Computed values

According to PBE0, Lu$_{4}$ScGaAl$_{2}$O$_{12}$ [R3] (+2.4% [1-100] uniaxial strain) has a calculated energy gap of 6.25 eV.
At the DFT-LDA level, Co$_{3}$NiSi$_{4}$ [R3] shows a V/N of 10.5 Å³ per atom.
According to DFT (PBE), GeSi4C5 [P3m1] has a formation energy from the elements of -0.12 eV atom⁻¹.
According to DFT (r2SCAN), TaWS4 [P-3m1] (remark: doubtful) has a D(E) averaged from about 0.4 eV below to about 0.4 eV above E$_{F}$ of 0.307 states/eV per atom.
According to DFT-LDA, TiPt$_{2}$Se$_{6}$ [P-3m1] (+2.4% [1-100] uniaxial strain) has a D(E) averaged from about 0.2 eV below to about 0.2 eV above E$_{F}$ of 0.273 states/eV per atom.
According to DFT (PBE), VH$_{2}$ [Fm-3m] (at the lattice parameters of TiH$_{2}$) has a calculated energy gap of 0.00 eV.
According to DFT (r2SCAN), Bi2TiAlO6 [P4/mmm] has a mass per unit volume of 8.527 g cm⁻³, a mean distance to the closest neighbouring atom of 2.071 Å, an a of 5.432 Å, a lattice constant c of 3.885 Å and an average Ti-site bond length (6 nearest neighbors) of 1.948 Å.
According to DFT (PBE), PdTe$_{2}$ [P-3m1] has a D(E) averaged from about 0.2 eV below to about 0.2 eV above E$_{F}$ of 0.501 states/eV per atom.
At the DFT (PBE) level, TiAg [P4/nmm] (at the lattice parameters of TiCu) shows a D(E) averaged from about 0.2 eV below to about 0.2 eV above E$_{F}$ of 0.467 states/eV per atom and a mean Fermi velocity ⟨v$_{F}$⟩ of 4.764 10⁵ m/s.
At the DFT (PBEsol) level, a sheet of GaTe shows an electron affinity χ of 3.82 eV.
In experiments on CdTe (F-43m), the volume is 34.01 Å³/atom (diffraction). At the DFT (PBE) level, CdTe [P6$_{4}$22] shows a V/N of 32.4 Å³ per atom.
According to DFT (r2SCAN), WNi [P4/mmm] (-1.6% biaxial strain in the (001) plane) (remark: without LO-TO splitting) has a highest-frequency Γ mode without LO–TO splitting of 241 cm⁻¹.
At the DFT (PBE) level, Ga4AsSb2P [Pm] shows a Hill-averaged shear modulus G$_{H}$ of 33.26 GPa, a Hill Young's modulus E$_{H}$ of 82.55 GPa, a ν$_{H}$ of 0.241, a H$_{V}$ (empirical estimate) of 5.022 GPa, a longitudinal sound velocity v$_{l}$ (polycrystalline) of 4.415 km/s and a transverse sound velocity v$_{t}$ of the polycrystalline aggregate of 2.579 km/s.
At the MACE-MPA-0 (machine-learned potential) level, WNbSi$_{4}$ [I4$_{1}$/amd] shows an incompressibility of 249 GPa.
At the WC level, PdNi$_{3}$Si$_{4}$ [Pm] (remark: doubtful: it includes the strain energy of another functional's geometry) shows a formation energy from the elements of -0.55 eV atom⁻¹.
According to rigid-ion Morse (force field), Ba3SrSn4O12 [Pmm2] (-1.2% uniaxial strain along [100]) (remark: doubtful) has a V/N of 13.8 Å³ per atom.